Task: estimate the GGA-PBEsol result for SbTiNbO6 (No. 2) ((001) biaxial strain, ε = +1%) (remark: doubtful).
Answer: mean electron effective mass 1.79 electron masses

Task: estimate the MACE-MPA-0 (machine-learned potential) result for GeZrSi2O8 (No. 119) (remark: without LO-TO splitting).
Answer: highest zone-center phonon frequency 1042 cm⁻¹

Q: What does DFT-LDA give for Sc2Y2AlN5 (R3m) (at 20 GPa)?
A: The computed band gap is 0.00 eV.

Task: estimate the GGA-PBE result for the yttrium tantalum niobium oxide Y2TaNbO8 (No. 3) (uniaxial [010] strain of -1.5%).
Answer: volume 12.4 Å³ per atom

Q: What does PBE+U give for NaMnSi2O6 (C2/c)?
A: The lattice constant a is 9.658 Å, the lattice constant b is 8.745 Å, the lattice constant c is 5.435 Å and the β of the conventional cell is 105.3 °.
In the lab, NaMnSi2O6 (C2/c) shows a = 9.513, b = 8.621, c = 5.354 Å (295 K, on the paper's own axes).

Task: estimate the DFT-LDA result for VMo4 (Fmmm).
Answer: density of states within about 0.2 eV of the Fermi level 0.559 states/eV per atom

Task: estimate the r²SCAN result for GeWO5 (No. 38).
Answer: density of states within about 0.2 eV of the Fermi level 0.107 states/eV per atom

Task: estimate the AM05 result for TlGaPAs (No. 25) ((001) biaxial strain, ε = +1.5%).
Answer: lowest optical phonon at the zone centre (negative if imaginary) 51.41 cm⁻¹

Q: What does GLLB-SC give for tetragonal CsAuCl3 perovskite (I4/mmm)?
A: The computed smallest direct gap is 1.042 eV.

Task: estimate the GGA-PBE result for the tantalum oxide Ta2O5 (No. 59).
Answer: longest distance from O to its first shell of neighbours 2.221 Å

Q: What does GGA-PBEsol give for the zirconium hafnium oxide Zr3HfO8 (No. 115) ((001) biaxial strain, ε = +2.25%)?
A: The strain normal to the (001) plane is -0.843 %.

Q: What does DFT-LDA give for the yttrium scandium nitride Y2Sc5N7 (No. 166) ((0001) biaxial strain, ε = +1%)?
A: The strain normal to the (0001) plane is -0.506 %.

Q: What does GFN1-xTB (tight binding) give for ScB5As6 (Amm2) (remark: without LO-TO splitting)?
A: The highest zone-center phonon frequency is 1009 cm⁻¹.

Task: estimate the GGA-PBE result for Fe2Ni (I4/mmm) (-1.6% biaxial strain in the (001) plane).
Answer: volume 11.2 Å³ per atom

Q: What does GGA-PBEsol give for Nb2Cr2CN (No. 99) (uniaxial [100] strain of -1.5%)?
A: The density of states within about 0.2 eV of the Fermi level is 0.410 states/eV per atom, the energy relative to the unstrained cell is 3.433 meV/atom and the uniaxial stress, positive in tension is -6.646 GPa.

Q: What does DFT-LDA give for wurtzite SiC (uniaxial [11-20] strain of -1.5%)?
A: The computed smallest direct gap is 3.910 eV.
Experimentally, unstrained SiC (cubic, F-43m) has a smallest direct gap of 6.0 eV (300 K).

Task: estimate the SevenNet-0 (machine-learned potential) result for NiAg (P4/mmm).
Answer: elastic constant C44 50.25 GPa, Poisson's ratio (Hill average) 0.343, longitudinal speed of sound in a polycrystal 4.406 km/s, transverse speed of sound in a polycrystal 2.155 km/s and elastic Debye temperature 297.7 K

Q: What does DFT-LDA give for Ir6TiSi2 (P-6) (at 9 GPa)?
A: The density of states within about 0.2 eV of the Fermi level is 0.819 states/eV per atom.

Task: estimate the SCAN result for Ga2NP (No. 187) (keeping the Al2NP lattice) (remark: doubtful).
Answer: density of states within about 0.2 eV of the Fermi level 0.032 states/eV per atom

Task: estimate the r²SCAN result for FePt2Ni (P4/mmm) (remark: doubtful).
Answer: mean Fermi velocity 4.212 10⁵ m/s

Q: What does rVV10 give for the cadmium tin magnesium oxide Cd3Sn2MgO6 (No. 99)?
A: The volume is 16.8 Å³ per atom.

Q: What does Vashishta (force field) give for orthorhombic tridymite (SiO2) (No. 20) ((001) biaxial strain, ε = +1%)?
A: The energy relative to the unstrained cell is 0.589 meV/atom and the mean in-plane stress, positive in tension is 0.649 GPa.

Q: What does PBE+U give for the europium neodymium manganese silicide Eu2NdMn6Si6 (No. 139)?
A: The volume is 16.9 Å³ per atom.

Task: estimate the HSE03 result for the chromium molybdenum oxide CrMo3O12 (No. 6) (keeping the WMo3O12 lattice) (remark: doubtful).
Answer: computed band gap 1.74 eV